Calculated properties

InGaN2 in P3m1 was studied in GFN1-xTB (tight binding), where its min. optical phonon freq. at Γ (imag. as negative) equals 78.70 cm^-1. When Ti (P63/mmc) is measured, the resistivity is 39 μΩ cm (polycrystal, 273 K, handbook value). Within PBEsol, hexagonal close-packed Ti (remark: doubtful) is found to have an electron-phonon resistivity at 300 K of 56.8 μΩ cm. HfVTi₂S₈ in P3m1 was studied in rVV10, where its total magnetic moment per atom equals 0.08 μB/atom. Pt7Sb in Fm-3m was studied in GFN1-xTB (tight binding), where its min. optical phonon freq. at Γ (imag. as negative) equals 61.49 cm^-1. Within PBEsol, ordered BiAl₀.₅Ga₀.₅O₃ in Cm is found to have an electron band mass of 0.35 m0. CaWO4 in I41/a (-0.75% biaxial strain in the (001) plane) was studied in HSE06, where its computed direct gap Eg,dir equals 5.710 eV. Within r²SCAN, NbNi5 in Cmmm is found to have a crystallographic density Dx of 9.290 g/cm^3, an average nearest-neighbor distance ⟨dNN⟩ of 2.493 Å, an a-axis lattice constant of 3.599 Å, a lattice constant b of 10.60 Å, a lattice constant c of 3.621 Å and a mean bond length between the Nb site and its 12 nearest neighbours of 2.547 Å. Mg2CdZn2Te5 in I-4m2 was studied in AM05+U, where its V/N equals 31.4 A^3/atom. Within HSE06, Ga₂BiSbO₈ in Immm is found to have a formation enthalpy of -1.45 eV per atom. AuRhO₂ in P6₃/mmc was studied in LDA, where its formation enthalpy equals -0.68 eV per atom. Within HSE06, ordered In₀.₆Al₀.₄P₀.₄Sb₀.₆ in R3m is found to have a formation enthalpy of -0.24 eV per atom. Rb₂KTlBr₄ in P2/m was studied in PBEsol, where its bulk modulus K equals 16 GPa. ordered MgAl₀.₅In₁.₅O₄ in R3̄m was studied in HISS, where its computed direct gap Eg,dir equals 4.769 eV. Within PBEsol, AlGa3Se6 in P1 (remark: without LO-TO splitting) is found to have a highest Γ-point phonon frequency of 393 cm^-1. ordered Mg₀.₅Zn₀.₅O in P4/mmm was studied in PBEsol, where its formation enthalpy equals -2.08 eV per atom. Within r²SCAN, chalcopyrite AgAlS₂ in I4̄2d (+2.4% biaxial strain in the (001) plane) (remark: without LO-TO splitting) is found to have a highest Γ-point phonon frequency of 441 cm^-1.